boron phosphide (P-6m2) by r2SCAN+rVV10 → average volume per atom 16.3 A^3/atom [measured: BP (F-43m): volume 11.77 Å³/atom (diffraction)]
In2GaAs3 (Imm2), lattice parameters set to In2GaP3 values by PBE → minimum optical phonon frequency ω_min at the Γ point (imaginary modes negative) 42.26 cm⁻¹
HAlO2 (Pmn21) by HSE06@PBE → calculated electronic band gap 7.82 eV
YScAlN3 (Imm2) by PBEsol → average volume per atom 11.4 A^3/atom
hexagonal GST-147 (P-3m1) by rVV10 (remark: doubtful: the gap is so narrow that the bands may be crossed or inverted) → calculated electronic band gap 0.14 eV [measured: GeSb4Te7 (amorphous): optical gap 0.5 eV (film, optical transmission)]
cubic yttrium oxide by vdW-DF-cx → ΔHf -3.92 eV/atom [measured: formation enthalpy -1906 kJ/mol (C-type (bcc), 298.15 K)]
HfNbN2 (P-6m2) by PW91 → electronic density of states near the Fermi level (within about 0.4 eV) 0.368 states/eV per atom
Ca2NbSnO6 (Pmm2) by PBE → electronic density of states near the Fermi level (within about 0.2 eV) 0.223 states/eV per atom
Al4P2NSb (Pmm2) by PBE → ΔHf -0.51 eV/atom
antiperovskite Cr3PtN, magnetic ordering: ferromagnetic by PBEsol → net spin moment 0.17 μB/atom
HfTi2NiSi4 (Pm) by PET-OMat-S (machine-learned potential) → bulk modulus K 116 GPa
Ni3Fe (I4/mmm) by PBE (remark: doubtful: it includes the strain energy of another functional's geometry) → ΔHf -0.07 eV/atom